Computed values

LiEuCl3 (Pnma) / r²SCAN / volume 22.3 Å^3/atom
β-chromium oxyhydroxide (Pmn21) / PBE / volume 7.9 Å^3/atom [measured: volume = 7.82 Å³/atom (diffraction)]
In2BaGe6 (P2/m) / r²SCAN / volume 26.3 Å^3/atom
Pt3Ni2Th (P6/mmm) / r²SCAN / volume 16.5 Å^3/atom